Simulation summary

When Fe$_5$Co$_2$MnNi$_2$ (P4/mmm, No. 123) (uniaxially strained by -3% along [100], zero transverse strain) is calculated with GGA-PBEsol, the net moment is 1.84 μB/atom.
When ZnMn3O7 (R-3) (-1% biaxial strain in the (0001) plane) is calculated with GGA-PBEsol, the net moment is 0.82 μB/atom.
When Co$_5$Ag$_2$Cu (P3m1, No. 156) is calculated with LDA (VWN), the net moment is 0.99 μB/atom.
When LuFe6Ge3Si3 (P-6m2) is calculated with LDA (VWN), the net moment is 0.47 μB/atom.
When CdI2-type FeBr$_2$ (at the lattice parameters of CoBr$_2$) is calculated with rev-vdW-DF2, the net moment is 1.33 μB/atom. Measurements on unstrained FeBr2 (P-3m1) find a saturation moment per atom of 1.416 μB (in a saturating field, 4.2 K, magnetization above the metamagnetic transition at 3.15 T).
When YVAs$_2$ (P4/mmm, No. 123) (+3% (001) biaxial strain) is calculated with rSCAN, the net moment is 0.00 μB/atom.
When LuFe$_2$O$_4$ (R$\bar{3}$m, No. 166) (AFM stacking of FM (10$\bar{1}$0) layers) is calculated with optB88-vdW, the net moment is 0.00 μB/atom. As measured, LuFe2O4 (R-3m) has a net moment of 0.414 μB/atom (a saturated moment, from the magnetisation).
When VP2O7 (P21/c) is calculated with GGA-PBEsol, the net moment is 0.10 μB/atom.
When Mo3ReS8 (P-6m2, no. 187) ((0001) plane strained biaxially by +3%) is calculated with r²SCAN, the net moment is 0.05 μB/atom.
We ran GGA-PBEsol on La$_2$CrN$_2$O$_2$ (P$\bar{6}$m2, No. 187) (at p = 3 GPa) and found that its net moment is 0.25 μB/atom.
When CoPtAl (F-43m) is calculated with GGA-PBEsol, the net moment is 0.59 μB/atom.
We ran PBE+U on a two-dimensional structure of Fe$_2$OTe (remark: doubtful: the cells may differ in a second way, such as a distortion that only some of them made, so their differences needn't come from the stated change) and found that its net moment is 1.84 μB/atom.
We ran WC on WC-type VC (+2% biaxial (0001) strain at constant perpendicular cell length) and found that its net moment is 0.34 μB/atom.
We ran WC on CoNi$_3$B$_2$ (Fmm2, No. 42) (-2% strain applied along the [001] axis) and found that its net moment is 0.13 μB/atom.
When Mo$_3$Mn$_3$B$_4$ (Pm, No. 6) is calculated with GGA-PBE, the net moment is 0.00 μB/atom.
We ran PW91 on Gd$_2$AuSn$_4$ (P$\bar{4}$m2, No. 115) and found that its net moment is 2.04 μB/atom.
When LiCuMnF$_6$ (P4$_2$nm, No. 102) is calculated with r²SCAN, the net moment is 0.33 μB/atom.
When Ni$_3$Cu$_5$In$_4$ (P6$_3$/mmc, No. 194) is calculated with GGA-PBE, the net moment is 0.00 μB/atom.
We ran r²SCAN on La2ScFeO6 (R-3) and found that its net moment is 0.10 μB/atom.
We ran GGA-PBEsol on Ta2CrC3 (Immm) (+2% biaxial strain in the (001) plane, other dimensions held) and found that its net moment is 0.36 μB/atom.
When MnTe (P6$_3$/mmc, No. 194) (-1.5% biaxial (0001) strain at constant perpendicular cell length) is calculated with r²SCAN, the net moment is 0.00 μB/atom.
We ran PBE+U on Rb$_3$CrF$_7$ (P4/mbm, No. 127) and found that its net moment is 0.18 μB/atom.
We ran GGA-PBE on bcc Fe (Im-3m) and found that its net moment is 2.18 μB/atom. When Fe (Im-3m) is measured, the saturation moment per atom is 2.218 μB.
We ran PBE+U on CsRb3Co2O5 (C2/c) and found that its net moment is 0.00 μB/atom.